Computed values

Crystal; Space group; Case; lab value; Functional; Remark; Result
orthorhombic AgBaTe3Y; Cmcm; -; -; r²SCAN; -; "r2SCAN electron-phonon coupling constant λ at a doping of 0.1 holes per atom 0.23; r2SCAN ωln for hole doping of 0.1 per atom 7.5 meV; superconducting critical temperature Tc at a hole doping of 0.1 per atom (anisotropic theory, r2SCAN) 0.0 K; superconducting Tc at 0.1 holes/atom (r2SCAN) 0.0 K"
monoclinic Au2CuLa2; C2/m; -; -; Meep, on r2SCAN; -; "wire-grid PER at 193 nm 16.9 dB; WGP transmission T (λ = 193 nm) 27 %"
cubic O2Th; -; -; band gap = 5.4 eV (fluorite (cubic), single crystal, spectroscopic ellipsometry); HSE; -; calculated direct band gap 6.23 eV
NaYMgMoO6; P21; -; -; r2SCAN, at 0 K, by one route; -; spontaneous electric polarisation (Ps) 21.0 μC/cm2
trigonal LuO6SbSn; P312; -; -; GGA-PBEsol; -; calculated bandgap energy 2.77 eV
Cu2BeGeSe4; I-42m; (112) surface; -; r²SCAN; -; specific surface energy 0.44 J m⁻²
Sr6Nb2O11; P1; -; -; G0W0 with spin-orbit coupling; -; calculated bandgap energy 5.74 eV
Ho3CoO6; R-3; -; -; r²SCAN; -; cell volume per atom 12.8 Å^3/atom
orthorhombic GeInLiO4; Pnma; -; -; r²SCAN; -; "rigidity modulus 57 GPa; elastic modulus (E) 144 GPa"
In2HfF6; P-3m1; -; -; HSE06+D3; -; "ω_max(Γ) in HSE06 without LO-TO splitting 618 cm⁻¹; strongest IR line intensity normalized to the sum of all IR intensities, calculated with HSE06 55 %; IR intensity of the strongest mode (HSE06) 2340 km/mol per formula unit; volume-normalized sum of all IR mode intensities calculated with HSE06 22.25 km/mol per Å³; wavenumber of the most intense infrared band calculated with HSE06 434 cm⁻¹"
tetragonal FeMg5Rh6; P4/mmm; -; -; r2SCAN, for the best-conducting or the mean polarisation; above a zero of ε1 at 7.37 eV that is too damped to count; lowest plasmon energy (best-conducting or mean polarization) 15.34 eV
layered perovskite O7Pr2Ti2; -; -; -; r²SCAN; -; cell volume per atom 12.6 Å^3/atom